| crystal | space group | system | functional | result | observed |
|---|---|---|---|---|---|
| PbSe | I4/mmm | - | r2SCAN+rVV10 | Hill-averaged shear modulus GH 30.14 GPa; Hill-averaged Young's modulus 76.27 GPa; VRH Poisson's ratio 0.265 | PbSe (Fm-3m): shear modulus 26.2 GPa (isotropic average of measured elastic constants), Young's modulus 64.3 GPa (polycrystal, resonant ultrasound spectroscopy), Poisson's ratio 0.27 (polycrystal) |
| AgLaO3 | Ama2, No. 40 | - | GGA-PBEsol | bulk modulus 111 GPa | - |
| Ba2SnZn7 | P-4m2, No. 115 | fixed Ba2Zn7Al cell | r²SCAN | mean nearest-neighbour (NN) spacing 2.801 Å; ⟨d⟩ from the Sn site to its 4 NNs 2.725 Å | - |
| CdO3Zn2 | P3m1, No. 156 | - | HSE | calculated min. direct gap 1.251 eV | - |
| Li2SSe2Si | Cmc2_1, No. 36 | - | MACE-MPA-0 (machine-learned potential) | Hill-averaged shear modulus GH 11.42 GPa; Hill-averaged Young's modulus 30.02 GPa; VRH Poisson's ratio 0.315; aggregate compressional wave velocity VP 3.831 km s⁻¹; polycrystalline transverse sound velocity 1.992 km s⁻¹; Debye characteristic temperature from elastic data 235.8 K | - |
| Sc2MoO6 | I-42m | on the lattice of Lu2MoO6 | r²SCAN | bulk modulus 92 GPa | - |
| Ca2Nb2O7 | C2/m, No. 12 | - | HSE06+BSE | binding energy of the first direct exciton 1.592 eV; first bright exciton energy EX 4.338 eV; n at 589 nm including e–h interaction 1.974 | Ca2Nb2O7 (phase not stated): refractive index 1.97 (single crystal, least principal value) |
| AgCo8NiPt2 | P2/m, No. 10 | uniaxially strained by +1% along [010] | HSE | net spin moment 1.48 μB/atom | - |
| O8V2W | Cmm2, No. 35 | (001)-plane biaxial strain: -0.5% | r²SCAN | orientationally averaged effective hole mass (harmonic average) 1.852 m0; E_strain 0.748 meV per atom; mean in-plane stress (negative in compression) -1.923 GPa | - |
| CMgN2 | R-3m, No. 166 | uniaxially strained by -2% along [0001] | GGA-PBEsol | volume per atom 10.8 Å³ per atom | - |
| CCo2MgRu | P4/mmm, No. 123 | (001)-plane biaxial strain: -3% | r²SCAN | calculated band-gap energy 0.00 eV | - |
| As2CuNiSr2 | P-6m2, No. 187 | - | GGA-PBEsol | lattice parameter a 4.105 Å; unit-cell edge length c 8.764 Å; density ρ 5.808 g/cm3; mean nearest-neighbour (NN) spacing 2.647 Å | - |
| BiCeTe | P4/nmm, No. 129 | fixed LaBiTe cell | DFT-LDA | largest local magnetic moment (spin contribution) 0.812 Bohr magnetons | - |
| O8Ti3Zr | Pm, No. 6 | - | r²SCAN | minimum first-shell distance around Ti 1.875 Å; maximum first-shell Ti–neighbour separation r_max 2.059 Å | - |
| GaSbSc2 | Cmcm, No. 63 | uniaxially strained by -2.4% along [001] | HSEsol | density of states N(E) averaged over approximately EF ± 0.2 eV 0.347 states/eV per atom; E_strain 4.965 meV per atom; σ (uniaxial, tension positive) -2.911 GPa | - |
| Ag5AuCu2 | Pmm2, No. 25 | - | GGA-PBEsol | density of states N(E) averaged over approximately EF ± 0.4 eV 0.279 states/eV per atom | - |